{"formula": "trigonal CaRh₂S₆", "sg": "P-31m", "xc": "r2SCAN+SOC", "remark": "doubtful: the average over energy may be far from the value at the Fermi level itself, and can even change the other way", "density of states within about 0.2 eV of the Fermi level [states/eV per atom]": 0.427}
{"formula": "orthorhombic PtCd₄", "sg": "Ccce", "xc": "MS-B86bl", "remark": "doubtful", "volume [Å³ per atom]": 24}
{"formula": "rhombohedral LiCoSi₂O₆", "sg": "R3", "xc": "RPA@r2SCAN", "energy of formation [eV per atom]": -2.3}
{"formula": "hexagonal iron monosulfide", "sg": "P6₃/mmc", "xc": "LAK", "density of states within about 0.2 eV of the Fermi level [states/eV per atom]": 0.617}
{"formula": "orthorhombic Ag₄Co", "sg": "Ibam", "xc": "PET-OMat-S (machine-learned potential)", "volume [Å³ per atom]": 17}
{"formula": "triclinic C₁₂H₁₀Cl₂CdN₂O₄", "sg": "P-1", "xc": "rVV10", "volume [Å³ per atom]": 11}
{"formula": "CuGeF4", "sg": "C2/c", "xc": "mBJ", "largest spin moment on one atom [μB]": 0.858}
{"formula": "cubic RuPtAgAl", "sg": "F-43m", "xc": "rVV10", "net moment [μB per atom]": 0.2}
{"formula": "hexagonal dilithium disulfide", "sg": "P6₃/mmc", "xc": "r2SCAN+D3(BJ)", "volume [Å³ per atom]": 16}
{"formula": "tetragonal Li₂PbCrO₄", "sg": "I-42m", "xc": "LC-ωPBE", "net moment [μB per atom]": 0.2}
{"formula": "tetragonal Co₂TiSi₂", "sg": "I4/mmm", "xc": "HSE", "bulk modulus [GPa]": 205}
{"formula": "alpha-cadmium diphosphide", "xc": "MVS", "mean electron mass [electron masses]": 0.51}
{"formula": "In5AsSb4", "sg": "R3m", "case": "+4.5% biaxial strain in the (0001) plane, other dimensions held", "xc": "optB88-vdW", "density of states within about 0.2 eV of the Fermi level [states/eV per atom]": 0.097, "energy relative to the unstrained cell [meV/atom]": 37.02, "mean in-plane stress, positive in tension [GPa]": 3.308}
{"formula": "rhombohedral NaSn₂As₂", "sg": "R-3m", "case": "+1.5% uniaxial strain along [1-100]", "xc": "GGA-PBEsol", "volume [Å³ per atom]": 26, "observed": "unstrained NaSn2As2 (R-3m): volume 25.55 Å³/atom (diffraction)"}
{"formula": "AgInGeS4", "sg": "I-4", "xc": "HSE", "computed band gap [eV]": 2.8}
{"formula": "orthorhombic ScHfPt₄Si₂", "sg": "Amm2", "xc": "GGA-PBEsol", "lowest optical phonon at the zone centre (negative if imaginary) [cm⁻¹]": 69.41}